Simulation summary

1T-NbTe2 (P-3m1), -3% biaxial strain in the (0001) plane / PBE+D3(BJ) (remark: without LO-TO splitting) / highest zone-center phonon frequency 270 cm-1; vs experiment: unstrained NbTe2 (monoclinic distorted 1T, C2/m): highest zone-centre phonon = 254.1 cm⁻¹ (Raman spectroscopy)